First-principles data

Compound  Symmetry  Case  Functional  Result  expt.
Mn1 Rh2 Th1  Fm3̄m  -  r2SCAN meta-GGA  calculated band gap 0.00 eV  -
NiSeS  Imma  (110) surface, slab: large  r2SCAN meta-GGA  adsorption energy of COOH by r2SCAN -0.57 eV; adsorption energy of HCOO by r2SCAN -0.52 eV; adsorption energy of COOH less that of HCOO by r2SCAN -0.05 eV  -
beta′-LiNiPO₄  -  -  r²SCAN+U+rVV10  largest atomic moment 1.73 μB; magnetisation 0.00 T; lead of parallel spins over the best other order -7 meV per magnetic atom  LiNiPO4 (olivine, Pnma): ordered moment = 2.2 μB (for Ni)
AgBe2Au3O8  P21/m  -  r²SCAN+rVV10  magnetic moment 0.00 μB/atom  -
Ge1 Mo1 Si1  Cmcm  -  r2SCAN meta-GGA  density 7.67 g/cm³; cohesive energy 4.98 eV/atom; states at Fermi level 0.073 per eV per atom  -
Ag2 As2 Si1  I4̄2d  -  r²SCAN+rVV10  formation energy 0.00 eV/atom  -
Al1 Ga2 N3  Imm2  -  r²SCAN+rVV10  density 5.25 g/cm³; energy above competing phases 12 meV/atom; cohesive energy 5.05 eV/atom  -
Ag2GaO4  I41/amd  -  r2SCAN meta-GGA  formation energy -0.68 eV/atom  -
As1 K1  Cmcm  -  HSE06+D3  calculated band gap 0.00 eV  -
CsFe4Al7O17  P63/mmc  -  r²SCAN+U  bulk modulus 155 GPa  -
Mn1 Si2  C2/m  (101̄)-oriented surface, no spin  r2SCAN meta-GGA  surface energy 2.06 J/m2  -
Ge1 Ni4 Y1  Cccm  -  r2SCAN meta-GGA  density 7.99 g/cm³; energy above competing phases 20 meV/atom; cohesive energy 4.90 eV/atom; states at Fermi level 0.73 per eV per atom  -